First-principles data

We ran optPBE-vdW on TiVHf₂O₈ [C222] and found that its net spin moment is 0.08 μB per atom.
We ran r²SCAN on Nb₂CN [P3̄m1] and found that its lattice parameter along the a axis is 3.036 Å, its lattice parameter c is 16.43 Å, its volumetric mass density is 8.045 g cm⁻³ and its average nearest-neighbour interatomic distance is 2.199 Å.
When Mn₂VSi [P4/mmm] (+3% equibiaxial strain in (001), other strain components zero) is calculated with DFT-LDA, the density of states within about 0.2 eV of the Fermi energy is 0.878 states/eV per atom, the average band velocity magnitude at E_F is 2.292 10⁵ m/s, the spin polarisation in the vicinity of the Fermi level is -47.25 % and the maximum site-projected spin moment is 0.510 μB.
We ran PET-MAD-S 1.6+D3(BJ) (machine-learned potential) on C6H5FN2 [P-1] (at 6 GPa) and found that its V/N is 7.9 Å^3/atom.
When BeHgMgS₃ [P3m1] is calculated with GGA-PBEsol, the Θ_D (elastic) is 259.6 K.
When NiPd₆Co₂ [Fmmm] (+0.75% biaxial strain parallel to (001)) is calculated with r²SCAN, the maximum first-shell bond length around palladium is 2.848 Å and the strain perpendicular to the (001) plane is -0.949 %.
We ran r²SCAN on YAlSi2 [P-3m1] and found that its lowest optical-branch frequency at the BZ center (negative for an imaginary mode) is 97.52 cm⁻¹.
We ran rVV10 on C₄O₂S₄ [P2₁/c] and found that its hole effective mass m_h* harmonically averaged over directions is 3.005 m_0.
We ran GGA-PBEsol on V₂TiC₂ [Immm] and found that its enthalpy of formation is -0.71 eV/atom.
We ran PET-OMat-S (machine-learned potential) on Sc4Ag2TlAl [R-3m] (remark: without LO-TO splitting) and found that its highest phonon wavenumber at q = 0 (without LO–TO splitting) is 259 cm⁻¹.
When In₂YKCl₆ [R3] (R3 site ordering, fraction of unlike pairs = 40%) is calculated with PET-MAD-S 1.6 (machine-learned potential), the V/N is 30.8 Å^3/atom.
We ran PET-OMat-S (machine-learned potential) on Cd₅BeS₂Te₄ [P3m1] and found that its V/N is 30.5 Å^3/atom.
We ran vdW-DF-cx on Fe2Pt3Pd7 [C2/m] (+5.4% shear strain between [010] and [100]) and found that its density of states within about 0.4 eV of the Fermi energy is 1.034 states/eV per atom, its spin polarisation in the vicinity of the Fermi level is -22.01 % and its maximum site-projected spin moment is 3.212 μB.
When Rb2CaSe2O8 [R-3m] (-2.25% biaxial strain in the (0001) plane) is calculated with PET-OMat-S (machine-learned potential), the V/N is 16.1 Å^3/atom.
We ran HSE on PdNiSi2 [P4mm] (remark: doubtful: it includes the strain energy of another functional's geometry) and found that its enthalpy of formation is -0.51 eV/atom.
When ZnSr₂H₆ [I4/mmm] is calculated with GGA-PBEsol, the calculated band gap is 1.09 eV.
We ran HSE on SrB₂PbO₆ [R3̄] and found that its calculated direct band gap is 4.247 eV.
We ran HSE on chalcopyrite MgSiP2 [I-42d] (-1.5% uniaxial strain along [110]) and found that its V/N is 20.6 Å^3/atom. Measurements on unstrained MgSiP2 (I-42d) find a volume of 20.65 Å³/atom (diffraction).
When SnHf₂ [I4/mmm] (+3% biaxial strain parallel to (001)) is calculated with r²SCAN, the average band velocity magnitude at E_F is 3.563 10⁵ m/s, the energy difference ΔE with respect to the unstrained lattice is 25.66 meV atom⁻¹ and the average in-plane normal stress (+ tensile, − compressive) is 6.082 GPa.
We ran WC on CoFeC [P2/m] (up-down-up-down spin configuration) and found that its maximum site-projected spin moment is 1.554 μB and its relative energy ΔE (FM start = 0) is 75.05 meV per Fe atom.
When RhTa [Pnma] is calculated with r²SCAN, the density of states within about 0.4 eV of the Fermi energy is 0.730 states/eV per atom and the energy relative to the Pmma phase is 43.47 meV atom⁻¹.
When SnSrBaO₄ [Cmcm] is calculated with GGA-PBEsol, the enthalpy of formation is -2.49 eV/atom.
When rutile-type RuO₂ (+6.75% shear deformation between [100] and [001]) is calculated with DFT-LDA, the density of states within about 0.2 eV of the Fermi energy is 0.574 states/eV per atom, the energy difference ΔE with respect to the unstrained lattice is 17.01 meV atom⁻¹ and the τ is 7.943 GPa.
When SnAuSc [P6̄2m] is calculated with optPBE-vdW, the V/N is 21.8 Å^3/atom. When SnAuSc (F-43m) is measured, the volume is 22.04 Å³/atom (diffraction).
We ran HSE on RhIrMn₃Se₈ [Cm] (at a pressure of 1 GPa) (remark: not the ground state) and found that its net spin moment is 0.85 μB per atom.
We ran mBJ on double perovskite Sr2AlTaO6 [Fm-3m] (+1.5% biaxial strain in the (110) plane) and found that its m_e* is 1.02 m_0.
We ran GGA-PBEsol on FePd3B4 [Pmm2] and found that its density of states within about 0.2 eV of the Fermi energy is 0.402 states/eV per atom, its spin polarisation in the vicinity of the Fermi level is -34.02 %, its maximum site-projected spin moment is 1.250 μB, its spin-orbit-induced magnetic anisotropy energy (positive for an easy axis) is -0.019 meV atom⁻¹, its uniaxial magnetocrystalline anisotropy constant K_u (positive for easy axis) is -0.325 MJ/m³ and its M_orb for the most magnetic atomic species is 0.016 μB.
We ran HSE12 on Mn₈CrVTa₆ [I4/mmm] and found that its density of states within about 0.4 eV of the Fermi energy is 0.256 states/eV per atom.
When Ni7Co [R-3m] (on the lattice of Mn7Co) is calculated with HISS (remark: doubtful: the cell isn't fully relaxed), the net spin moment is 1.18 μB per atom.
When IrSb3Se3S5 [Cm] is calculated with r2SCAN+rVV10, the density of states within about 0.4 eV of the Fermi energy is 0.392 states/eV per atom.
When AlCuAgPt [Pmmm] is calculated with GGA-PBEsol, the V/N is 14.2 Å^3/atom.
When AuRh₆Co [P4/mmm] is calculated with HISS (remark: not the ground state), the calculated band gap is 0.00 eV.